DFT results

At the rev-vdW-DF2 level, MoSTe [P3m1] shows a unit-cell edge length a of 3.349 Å and a c-axis lattice parameter of 26.41 Å.
At the DFT (r2SCAN) level, CdZn2Se3 [P3m1] shows a unit-cell edge length a of 4.097 Å and a c-axis lattice parameter of 20.39 Å.
At the DFT (r2SCAN) level, a tin-on-phosphorus substitution (SnP) in cristobalite-type BPO4 (substitution level 1/5) shows a unit-cell edge length a of 4.441 Å, a c-axis lattice parameter of 6.793 Å, an average distance from the dopant site to its 4 nearest neighbors of 1.936 Å and a volumetric strain based on volume per atom of 6.103 %.
According to rVV10, Ge4SSe3 [Pm] has a unit-cell edge length a of 4.507 Å, a cell length b of 3.889 Å, a c-axis lattice parameter of 11.13 Å and a β (conventional cell) of 90.45 degrees.
At the DFT (PBEsol) level, Zn substituting for Ga (next to 4 As) in InGaPAs [P3m1] (1 in 9) shows a unit-cell edge length a of 4.050 Å, a c-axis lattice parameter of 20.23 Å, an average distance from the dopant site to its 4 nearest neighbors of 2.452 Å and a volumetric strain based on volume per atom of -0.324 %.
At the DFT (PBEsol) level, In4Ga2P3Sb3 [C2] shows a unit-cell edge length a of 18.00 Å, a cell length b of 6.080 Å, a c-axis lattice parameter of 6.043 Å, a crystal density of 5.307 g cm⁻³, an average nearest-neighbor distance of 2.509 Å and a β (conventional cell) of 90.74 degrees.
At the DFT (PBEsol) level, Mn substituting for Co in hcp Co [P63/mmc] (1 in 36) shows a unit-cell edge length a of 2.459 Å, a c-axis lattice parameter of 3.978 Å, an average distance from the dopant site to its 12 nearest neighbors of 2.469 Å and a volumetric strain based on volume per atom of 0.298 %.
According to DFT (PBE), Au has a unit-cell edge length a of 4.157 Å. Experimentally, it has a = 4.079 Å (fcc, 298 K, X-ray diffraction).
According to DFT (r2SCAN), Ga substituting for Si (site 5 of 6) in SnSi6C7 [R3m] (5.56% Ga) has a unit-cell edge length a of 3.152 Å, a c-axis lattice parameter of 54.56 Å, an average distance from the dopant site to its 4 nearest neighbors of 2.029 Å and a volumetric strain based on volume per atom of 0.685 %.
According to DFT (PBE), a tin-on-aluminum substitution (SnAl) in InAlSb2 [P3m1] (-1.2% (0001) epitaxial strain, dopant fraction 1/9) has a unit-cell edge length a of 4.477 Å, a c-axis lattice parameter of 7.572 Å, an average distance from the dopant site to its 4 nearest neighbors of 2.903 Å and a volumetric strain based on volume per atom of 0.926 %.
At the PBE+D3(BJ) level, I substituting for Se (site 2 of 3) in Ti2SSe3 [P3m1] (1 in 12) shows a unit-cell edge length a of 3.464 Å, a c-axis lattice parameter of 11.85 Å, an average distance from the dopant site to its 3 nearest neighbors of 2.776 Å and a volumetric strain based on volume per atom of 3.332 %.
According to DFT (r2SCAN), a zinc-on-gold substitution (ZnAu) in B2 MgAu (substitution level 1/16) has a unit-cell edge length a of 3.266 Å, an average distance from the dopant site to its 8 nearest neighbors of 2.859 Å and a volumetric strain based on volume per atom of -0.030 %.
At the DFT (PBEsol) level, GaAl2PAs2 [P3m1] shows a unit-cell edge length a of 3.961 Å, a c-axis lattice parameter of 9.708 Å, a crystal density of 3.834 g cm⁻³, an average nearest-neighbor distance of 2.407 Å and a minimum interatomic distance of 2.363 Å.
According to DFT (PBEsol), RbBiTe2 [P63/mmc] has a unit-cell edge length a of 4.531 Å and a c-axis lattice parameter of 16.98 Å.
According to DFT (PBEsol), AgSbTe2 [R-3m] has a unit-cell edge length a of 4.279 Å and a c-axis lattice parameter of 20.39 Å. Measurements on it find a = 4.295, c = 21.073 Å (neutron powder diffraction).
At the DFT (PBEsol) level, a silicon-on-aluminum substitution (SiAl) in Al4Sb3As [P-43m] (substitution level 1/16) shows a unit-cell edge length a of 6.046 Å, an average distance from the dopant site to its 4 nearest neighbors of 2.591 Å and a volumetric strain based on volume per atom of -0.021 %.